Calculated properties

r2SCAN predicts that hexagonal FeGe (space group P6/mmm) has a mass density of 7.27 g/cc, an atomization energy per atom of 4.26 eV atom⁻¹ and a Fermi-level density of states of 0.642 per eV per atom.
r2SCAN+U predicts that Cs3 Mn3 O16 V4 (space group P-1, No. 2) has a bulk modulus K of 38 GPa.
r2SCAN predicts that trigonal Ti2C (space group R-3m, No. 166) has a bulk modulus K of 143 GPa.
PBEsol predicts that C2 Th3 Tl1 (space group P63/mmc, No. 194) has a computed VBM–CBM gap of 0.00 eV.
HSE06 gives Ba1 N2 Th1 (space group R-3m, No. 166) a computed VBM–CBM gap of 0.97 eV.
r2SCAN predicts that karrooite (MgTi2O5) has a heat of formation of -3.27 eV atom⁻¹. Measurements on it find a formation enthalpy of -2509 kJ/mol (298 K, NIST-JANAF thermochemical tables).
derived from diffusion Monte Carlo on cohesion (with LDA's fixed nodes) and from the RPA on formation and cohesion (on r2SCAN's orbitals) predicts that Al3 B1 N4 (space group Cm, No. 8) has a RPA underestimate of E_coh of 0.26 eV atom⁻¹.
r2SCAN gives Mg5ZnO6 (space group C2/m) a V/N of 9.4 Å³/atom.
r2SCAN+rVV10 gives ordered InSb0.5As0.5 (space group P-4m2, No. 115) a total magnetic moment per atom of 0.00 μB per atom.
r2SCAN gives Nd2Mn3Cu9As7 (space group P-6) a heat of formation of -0.46 eV atom⁻¹.
r2SCAN gives the (21-31) surface of Sc6IrO12 (space group R-3) a γ_surf of 1.20 J/m².
r2SCAN gives Fe8 Ga4 Y1 (space group I4/mmm, No. 139) a mass density of 7.41 g/cc, an energy relative to competing phases of 112 meV per atom, an atomization energy per atom of 4.21 eV atom⁻¹ and a Fermi-level density of states of 0.54 per eV per atom.
HSE06 predicts that As4 Cd1 Ge2 Zn1 (space group I-4, No. 82) has a computed smallest direct gap of 0.68 eV, a mass density of 5.38 g/cc and an energy relative to competing phases of 9 meV per atom.
r2SCAN predicts that Cr1 Ga4 (space group Im-3m, No. 229) has a rigidity modulus of 74 GPa and an elastic modulus (E) of 179 GPa.
r2SCAN+U predicts that double perovskite Ba2MnWO6 has a total magnetic moment per atom of 0.00 μB per atom.
PBEsol predicts that CaNi2Ge2 (space group I4/mmm) has a mass density of 6.25 g/cc and a Fermi-level density of states of 0.61 per eV per atom.
r2SCAN+U predicts that Li4 O16 Ti7 (space group Pnnm, No. 58) has a heat of formation of -3.10 eV atom⁻¹.
r2SCAN+DMFT at 600 K with a fixed double counting gives Fe5Al3B2 (space group P4/mbm) a magnetic-ion share of the DMFT DOS at the gap edge where that share is smaller (0 if gapless or if a wide band sets the gap) of 0.00 %.
r2SCAN gives Ge1 In2 S1 (space group I-42d, No. 122) a total magnetic moment per atom of 0.00 μB per atom.
r2SCAN predicts that Ge1 Li2 Mg1 O4 (space group Pc, No. 7) has a heat of formation of -2.36 eV atom⁻¹.
r2SCAN predicts that Al5 B1 O9 (space group Cmc21, No. 36) has a mass density of 2.94 g/cc, an energy relative to competing phases of -2 meV per atom and an atomization energy per atom of 6.51 eV atom⁻¹. Experiment gives it a density of 2.92 g/cm³ (ceramic, 99% dense).
G0W0 from r2SCAN (with r2SCAN's spin-orbit coupling added) predicts that Ba1 La2 O4 (space group Fd-3m, No. 227) has a computed Eg^dir (G0W0+SOC) of 5.21 eV and a lowest direct bandgap relative to the fundamental bandgap (one-shot GW with spin-orbit interaction) of 0.00 eV.
r2SCANh predicts that Mg3NiO4 (space group Pm-3m) has a V/N of 9.1 Å³/atom.
r2SCAN predicts that BaBe2Si2O7 (space group Pmn21) has a total magnetic moment per atom of 0.00 μB per atom.
the relaxation of a second structure type (r2SCAN) gives half-Heusler ScPdBi a DFT energy gap difference (PbFCl-type minus starting phase) of -0.25 eV and a volume change on transformation to the PbFCl-type structure of -4.2 %.
r2SCAN predicts that Ti8C5 (space group R-3m) has a rigidity modulus of 123 GPa and an elastic modulus (E) of 300 GPa.
r2SCAN predicts that B2 Ba2 Mg1 O6 (space group R-3m, No. 166) has a V/N of 12.4 Å³/atom. Measurements on it find a volume of 12.38 Å³/atom (diffraction).
HSEsol predicts that As1 Cd1 P1 (space group Pna21, No. 33) has a total magnetic moment per atom of 0.00 μB per atom.
HSE06 gives Ga1 In1 Mg1 O4 (space group R3m, No. 160) a computed smallest direct gap of 3.91 eV.
r2SCAN+rVV10 gives Cu2HgSiTe2Se2 (space group C2) a mass density of 6.44 g/cc, an energy relative to competing phases of 31 meV per atom and an atomization energy per atom of 3.25 eV atom⁻¹.
a learned potential, Reuss's bound at 300 K, on a structure that the potential relaxed and DFT didn't predicts that C4 Hf1 Ta3 (space group Pm-3m, No. 221) has a Reuss-averaged bulk modulus BR at room temperature (ML potential) of 308.8 GPa.
diffusion Monte Carlo on cohesion (with LDA's fixed nodes) predicts that AgCdF3 (space group R3c) has a DMC cohesive energy of 3.21 eV atom⁻¹.